{"compound": "GeSb₂STe₃", "space_group": "R3m", "system": "isolated sheet, 1-layer slab", "method": "vdW-DF-cx", "heat of formation [eV/atom]": -0.10}
{"compound": "(110)-oriented In₂TeSe surface", "space_group": "P4/mmm", "system": "15.3 Å thick", "method": "GGA-PBE", "surface energy γ [J m⁻²]": 0.17}
{"compound": "GeS", "space_group": "R3m", "method": "GGA-PBEsol", "unit-cell edge length a [angstrom]": 3.760, "unit-cell edge length c [angstrom]": 9.472, "theoretical density [g/cm^3]": 4.496, "average nearest-neighbor distance [angstrom]": 2.556, "shortest interatomic distance [angstrom]": 2.556, "measured": "GeS (amorphous): density = 3.31 g/cm³ (freshly precipitated powder)"}
{"compound": "Bi₅SbTe₉", "system": "neutral missing Te atom (V_Te) (site 7 of 9) in a sheet, 30-site supercell", "method": "HSE06@PBE", "electron affinity χ [eV]": 4.18}
{"compound": "TiNbCN", "space_group": "R3m", "system": "Hf substituting for Ti, 1 in 7", "method": "GGA-PBE", "mean density of states in a window of roughly ±0.4 eV centred on E_F [states/eV per atom]": 0.335}
{"compound": "(010)-oriented InGaAlAs₃ surface", "space_group": "Imm2", "system": "4.1 Å thick", "method": "PBE0@PBE", "calculated bandgap [eV]": 2.82}
{"compound": "GaAl₃O₆", "space_group": "R3", "system": "neutral missing O atom (V_O) (site 1 of 2), 40-atom host supercell, chemical potentials taken from the elemental phases", "method": "MACE-MPA-0 (machine-learned potential)", "formation energy [eV]": 6.21}
{"compound": "Ta2O5", "space_group": "Cmmm", "system": "(010) surface, 19.7 Å film", "method": "GGA-PBE", "ionization potential (IP) [eV]": 5.61}
{"compound": "(100)-oriented AlGaN₂ surface", "space_group": "Pca2₁", "system": "11.0 Å thick", "method": "GGA-PBEsol", "electron affinity χ [eV]": 3.72}
{"compound": "BaSrTi₂O₆", "space_group": "R3m", "method": "RPBE", "heat of formation [eV/atom]": -2.94}
{"compound": "rutile GeO₂", "system": "Sb-for-Ge substitution (Sb_Ge), with 25% antimony", "method": "GGA-PBEsol", "unit-cell edge length a [angstrom]": 4.570, "unit-cell edge length c [angstrom]": 3.020, "average of the 6 shortest interatomic distances from the doping site [angstrom]": 2.047, "relative change in mean atomic volume [%]": 11.53}
{"compound": "Ge₇Sn", "space_group": "P3m1", "system": "neutral missing Ge atom (V_Ge) (site 7 of 7), 32-site supercell", "method": "GGA-PBE", "calculated energy of the lowest unoccupied state relative to the highest occupied state [eV]": 0.000}
{"compound": "(001)-oriented Te surface", "space_group": "Pm3̄m", "system": "9.6 Å thick", "method": "DFT-LDA", "remark": "doubtful: it includes the strain energy of another functional's geometry", "surface energy γ [J m⁻²]": 0.28}
{"compound": "(112̄0)-oriented ZnGeN₂ surface", "space_group": "P3m1", "system": "4.8 Å thick", "method": "GGA-PBE", "average nearest-neighbor distance [angstrom]": 1.860, "vertical distance between the film's topmost and bottommost nuclei [angstrom]": 3.474, "shortest interatomic distance [angstrom]": 1.772}
{"compound": "NbWO4", "system": "(100) film, about 10 Å thick ({110} on the underlying tetragonal axes), with S for the outermost O", "method": "r²SCAN", "mean density of states in a window of roughly ±0.2 eV centred on E_F [states/eV per atom]": 0.494}
{"compound": "TaSiC₂", "space_group": "P3m1", "method": "revPBE", "mean density of states in a window of roughly ±0.2 eV centred on E_F [states/eV per atom]": 0.491, "average electron speed at the Fermi level [10⁵ m/s]": 3.257}
{"compound": "SnGe₄STe₄", "space_group": "Cm", "method": "PET-OMat-S (machine-learned potential)", "heat of formation [eV/atom]": -0.15}
{"compound": "VSiC₂", "space_group": "P3m1", "method": "r2SCAN+SOC", "mean density of states in a window of roughly ±0.4 eV centred on E_F [states/eV per atom]": 0.383}
{"compound": "(001)-oriented LiAgF₄ surface", "space_group": "P2₁/c", "system": "4.0 Å thick", "method": "GGA-PBEsol", "surface energy γ [J m⁻²]": 0.22}
{"compound": "Sb2SeTe2", "space_group": "Pm", "method": "GGA-PBE", "atomic volume [Å³/atom]": 32.6, "measured": "Sb2SeTe2 (R-3m): volume = 30.32 Å³/atom (302 K, diffraction)"}
{"compound": "InAlN2", "space_group": "Cm", "system": "Si substituting for N (site 2 of 6), 1 in 18", "method": "GGA-PBE", "total magnetic moment per cell [μ_B]": 1.059, "largest local spin magnetic moment μ_spin [μ_B]": 0.198}
{"compound": "YScCl2", "space_group": "P2/m", "method": "PBE+D3(BJ)", "average layer-to-layer distance [angstrom]": 9.096}
{"compound": "PdBi", "space_group": "P6₃/mmc", "system": "As-for-Bi substitution (As_Bi), site fraction 1/16", "method": "GGA-PBE", "substitution energy E_sub [eV]": 0.28}
{"compound": "α-Ta₂C", "method": "GGA-PBEsol", "mean density of states in a window of roughly ±0.2 eV centred on E_F [states/eV per atom]": 0.232, "average electron speed at the Fermi level [10⁵ m/s]": 4.435}
{"compound": "LaCuSbO", "space_group": "P4/nmm", "system": "(101) surface, 7.6 Å film", "method": "r²SCAN", "E_vac − E_F [eV]": 2.46}
{"compound": "(112̄0)-oriented Ga₂NP surface", "space_group": "R3m", "system": "5.3 Å thick", "method": "vdW-DF-cx", "remark": "doubtful: it includes the strain energy of another functional's geometry", "surface energy γ [J m⁻²]": 0.93}
{"compound": "PtP₂SnSe₆", "space_group": "C2", "system": "isolated sheet, 2-layer stack", "method": "HSE06@PBE", "ionization potential (IP) [eV]": 5.78}
{"compound": "(001)-oriented LuTaO₄ surface", "space_group": "P2/c", "system": "7.9 Å thick", "method": "GGA-PBE", "electron affinity χ [eV]": 3.15}
{"compound": "(101̄0)-oriented 6H-ZnS surface", "space_group": "P6₃mc", "system": "7.5 Å thick", "method": "MACE-MPA-0 (machine-learned potential)", "surface energy γ [J m⁻²]": 0.76}
{"compound": "WMoSeTe₃", "space_group": "Pm", "system": "isolated sheet, 2-layer stack", "method": "PBE0@PBE", "calculated bandgap [eV]": 2.01}
{"compound": "HfTaSe₄", "system": "isolated sheet", "method": "GGA-PBE", "E_vac − E_F [eV]": 4.86}
{"compound": "Na2MgCl4", "space_group": "Pbam", "system": "(100) surface, 10.3 Å film", "method": "PBEsol+D3", "ionization potential (IP) [eV]": 6.49}